## HfSnO₄ (Cmmm, orthorhombic), +1% biaxial strain parallel to (001)
GW (G₀W₀@PBE) results
calculated band gap: 3.82 eV

## WMoS₂Se₂ (P6̄m2, hexagonal), -1.2% biaxial strain parallel to (0001)
HSE06@PBE results
calculated band gap: 1.43 eV
experiment: WMoS2Se2 (alloy, P63/mmc): optical gap 1.74 eV (nanostructure, UV-Vis absorbance)